First-principles data

titanium aluminum silicide TiAl₂Si (space group I4/mmm, No. 139)
functional: DFT-LDA
formation energy: -0.45 eV/atom

YClBr₂ (space group C2/m, No. 12), +2.25% biaxial strain in (001), no Poisson relaxation
functional: r2SCAN+D3(BJ)
lowest optical phonon at the zone centre (negative if imaginary): 39.07 cm⁻¹

strontium iridium aluminum silicide Sr₂Ir₂AlSi (space group P4mm, No. 99), (001) in-plane biaxial strain of -1.5%
functional: r²SCAN
lowest optical phonon at the zone centre (negative if imaginary): 102.9 cm⁻¹

magnesium cadmium mercury telluride Mg₂Cd₂HgTe₅ (space group R3m, No. 160)
functional: r²SCAN
electron effective mass: 0.10 m_e

PtRh (space group R-3m)
functional: GGA-PBEsol
resistivity from phonons at 300 K (in the basal plane): 7.231 μΩ cm
resistivity from phonons at 300 K (along c): 6.180 μΩ cm
electron-phonon coupling constant λ: 0.442
electrons' mean free path at 300 K: 5.922 nm

B8 barium oxide, -3% biaxial strain in (112̄0), no Poisson relaxation
functional: GGA-PBEsol
energy relative to the unstrained cell: 21.50 meV/atom
mean in-plane stress, positive in tension: -6.135 GPa

Co-Ni compound CoNi₈ (space group I4/mmm, No. 139)
functional: r²SCAN
density of states within about 0.2 eV of the Fermi level: 0.975 states/eV per atom
spin polarisation near the Fermi level: -71.83 %
largest spin moment on one atom: 2.059 μB

Pd₃TeS₅ (space group Cm, No. 8)
functional: HSE06+D3(BJ)
volume: 18.0 Å³/atom

coloradoite (mercury telluride), +1% [111] uniaxial strain
functional: r²SCAN
volume: 35.7 Å³/atom
measured: unstrained HgTe (F-43m): volume = 33.50 Å³/atom (diffraction)

Sc₂SbSe (space group P4/mmm, No. 123)
functional: r²SCAN
density: 5.228 g/cm³
mean distance to the nearest neighbour: 2.847 Å
lattice constant a: 4.026 Å
lattice constant c: 5.695 Å
mean distance from the Sb site to its 6 nearest neighbours: 2.847 Å

Ba-Y-Pd compound BaY₃Pd (space group Pm3̄m, No. 221)
functional: PET-OMat-S (machine-learned potential)
remark: without LO-TO splitting
highest zone-center phonon: 188 cm-1

Ti-Cu-Rh compound Ti₃CuRh₂ (space group P4/mmm, No. 123)
functional: r²SCAN
lattice constant a: 3.068 Å
lattice constant c: 9.284 Å
density: 7.849 g/cm³
mean distance to the nearest neighbour: 2.657 Å
mean distance from Cu to its 8 nearest neighbours: 2.646 Å